First-principles data

1. cubic RbGeBr3 (space group Pm-3m): DFT (PBE) G_H 11.94 GPa, VRH Young's modulus 30.55 GPa, elastic constant C11 49.46 GPa, elastic constant C12 9.87 GPa, elastic constant C44 8.40 GPa
2. Au3PdSb (space group P2/m, monoclinic): PET-OMat-S (machine-learned potential) G_H 11.08 GPa, VRH Young's modulus 31.67 GPa
3. InGa5P6 (space group P3m1, trigonal): PET-OMAD-S (machine-learned potential) G_H 40.09 GPa, VRH Young's modulus 102.0 GPa, elastic constant C11 130.4 GPa, elastic constant C12 53.14 GPa, elastic constant C13 36.30 GPa, elastic constant C33 160.6 GPa
4. In2Mn2N3Cl3 (space group P-6m2): PET-OMat-S (machine-learned potential) G_H 12.55 GPa, VRH Young's modulus 35.42 GPa, elastic constant C11 114.7 GPa, elastic constant C12 104.0 GPa, elastic constant C13 32.58 GPa, elastic constant C33 77.12 GPa
5. NaLiFe2O4 (space group P2/m, monoclinic): MACE-MPA-0 (machine-learned potential) G_H 65.84 GPa, VRH Young's modulus 168.0 GPa, ν_H 0.276, isotropic aggregate V_P 7.257 km s⁻¹, aggregate shear-wave velocity V_S 4.036 km s⁻¹, θ_D^el 610.0 K
6. MgZnSn2O6 (space group R3, rhombohedral): rigid-ion Morse (force field) G_H 64.35 GPa, VRH Young's modulus 168.8 GPa, elastic constant C11 288.3 GPa, elastic constant C12 115.1 GPa, elastic constant C13 81.46 GPa, elastic constant C33 228.0 GPa
7. Ba2OsInO6 (space group Fm-3m, cubic): DFT (PBEsol) (remark: not the ground state) G_H 81.11 GPa, VRH Young's modulus 207.9 GPa, elastic constant C11 284.8 GPa, elastic constant C12 96.02 GPa, elastic constant C44 73.29 GPa, largest local magnetic moment (spin contribution) 1.272 Bohr magnetons
8. Pb3SSe2 (space group P-3m1, trigonal): DFT (PBE) G_H 28.71 GPa, VRH Young's modulus 72.13 GPa, elastic constant C11 85.61 GPa, elastic constant C12 25.73 GPa, elastic constant C13 36.96 GPa
9. MgZrS3 (space group P1, triclinic): MACE-MPA-0 (machine-learned potential) G_H 20.34 GPa, VRH Young's modulus 45.12 GPa, ν_H 0.109, isotropic aggregate V_P 3.849 km s⁻¹, aggregate shear-wave velocity V_S 2.549 km s⁻¹, θ_D^el 294.3 K
10. theta-aluminum(III) oxide: CHGNet 0.3.0 (machine-learned potential) G_H 74.31 GPa, VRH Young's modulus 193.8 GPa, ν_H 0.304, isotropic aggregate V_P 8.681 km s⁻¹, aggregate shear-wave velocity V_S 4.605 km s⁻¹, θ_D^el 719.3 K; vs lab value: Al2O3 (R-3c): shear modulus 160 GPa (typical, >99% Al2O3 sintered ceramic), transverse speed of sound 6.37 km/s (at room temperature, by ultrasonic interferometry, on a polycrystal); Al2O3 (corundum, R-3c): longitudinal speed of sound 10.84 km/s (isotropic polycrystalline average), Debye temperature 1030 K (298 K, from elastic constants, from room-temperature elastic moduli); Al2O3 (phase not stated): Young's modulus 386 GPa (ceramic, 99.9% alumina), Poisson's ratio 0.23 (ceramic, 99.5% purity)
11. Sn2PbSeTe2 (space group P3m1, trigonal): PET-OMat-S (machine-learned potential) G_H 13.62 GPa, VRH Young's modulus 35.34 GPa, elastic constant C11 58.12 GPa, elastic constant C12 19.26 GPa, elastic constant C13 22.48 GPa, elastic constant C33 29.92 GPa
12. Ca2LaGeP (space group P4mm): SevenNet-0 (machine-learned potential) (remark: doubtful: it relaxed to a cell whose proportions differ from the given one's by over 8%) G_H 7.79 GPa, VRH Young's modulus 21.65 GPa, elastic constant C11 50.49 GPa, elastic constant C12 17.96 GPa, elastic constant C13 24.72 GPa, elastic constant C33 63.48 GPa
13. Hf3GeO8 (space group P2/m, monoclinic): DFT (PBE) G_H 102.0 GPa, VRH Young's modulus 262.6 GPa, ν_H 0.287, isotropic aggregate V_P 6.367 km s⁻¹, aggregate shear-wave velocity V_S 3.480 km s⁻¹
14. SnBi2Se4 (space group Cmme): GFN1-xTB (tight binding) G_H 36.95 GPa, VRH Young's modulus 96.02 GPa, highest Γ-point phonon frequency of the simulation cell 198.2 1/cm, energy relative to the I-4m2 ordering 16.32 meV atom⁻¹, ν_H 0.299, isotropic aggregate V_P 4.031 km s⁻¹
15. cubic zirconium(IV) oxide: r2SCAN+rVV10 G_H 116.8 GPa, VRH Young's modulus 305.0 GPa, elastic constant C11 563.7 GPa, elastic constant C12 111.1 GPa, elastic constant C44 72.48 GPa; vs lab value: Young's modulus 200 GPa (cubic, ceramic, 293 K), C11 410 GPa (cubic, single crystal), C12 110 GPa (cubic, single crystal), C44 60 GPa (cubic, single crystal, Y2O3-stabilised, 4-20 wt% Y2O3); ZrO2 (monoclinic, P21/c): shear modulus 97 GPa (polycrystal, extrapolated to zero porosity)
16. zincblende mercury(II) sulfide: DFT (PBEsol) G_H 15.87 GPa, VRH Young's modulus 43.77 GPa, elastic constant C11 71.09 GPa, elastic constant C12 54.68 GPa, elastic constant C44 24.64 GPa, ν_H 0.379; vs lab value: C11 81.3 GPa (cubic), C12 62.2 GPa (cubic), C44 26.4 GPa (β, 300 K)